Crystal & Symmetry & System & experiment & Theory & V/N [Å^3/atom] \\
\hline
Sn$_{5}$SiGe$_{6}$ & P31m & - & - & GGA-PBE & 28.4 \\
SnGeO$_{4}$ & Cmmm & -0.75% biaxial strain in the (001) plane & - & GGA-PBEsol & 10.7 \\
SrMg$_{2}$Sb$_{2}$ & P$\bar{3}$m1 & - & volume = 29.96 Å³/atom (diffraction) & PET-MAD-S 1.6 (machine-learned potential) & 30.3 \\
Li8HfO6 & R-3 & at 2.5 GPa & - & GGA-PBEsol & 8.5 \\
tungsten triselenide & P4/ncc & - & - & revTPSS & 30.1 \\
cubic cesium lead chloride & Pm$\bar{3}$m & -0.8% biaxial strain in the (001) plane & unstrained CsPbCl3 (Pm-3m): volume = 35.22 Å³/atom (diffraction) & GGA-PBE & 37.0 \\
Ba2CuB2O6 & R-3m, rhombohedral & at a pressure of 12 GPa & Ba2CuB2O6 (Pnma) at ambient pressure: volume = 14.30 Å³/atom (diffraction) & PET-OMat-S (machine-learned potential) & 11.5 \\
ZrMoN2 & P-3m1 & - & - & SevenNet-0 (machine-learned potential) & 11.0 \\
Ba2HfZrO6 & P4/mmm & - & - & DFT-LDA & 14.1 \\
RuAl$_{2}$B$_{6}$ & R$\bar{3}$m & - & - & GGA-PBEsol & 8.4 \\
Cd$_{4}$S$_{3}$Se & P3m1 & - & - & GGA-PBEsol & 25.6 \\
Mo$_{2}$CrN$_{3}$ & Cmc2$_{1}$ & +1.2% biaxial strain in the (001) plane & - & r²SCAN & 9.5 \\
WAl$_{4}$ & Cm & +0.5% uniaxial strain along [001] & - & PET-OMAD-S (machine-learned potential) & 15.9 \\
Na$_{2}$PdC$_{2}$ & P$\bar{3}$m1 & - & - & GGA-PBEsol & 17.9 \\
coesite (silica) & - & - & volume = 12.71 Å³/atom (diffraction) & PBE+D3(BJ) & 11.5 \\
trigonal selenium & P3$_{2}$21 & -2.4% biaxial strain in the (0001) plane & unstrained Se (P3121): volume = 27.26 Å³/atom (diffraction) & r²SCAN+rVV10 & 25.9 \\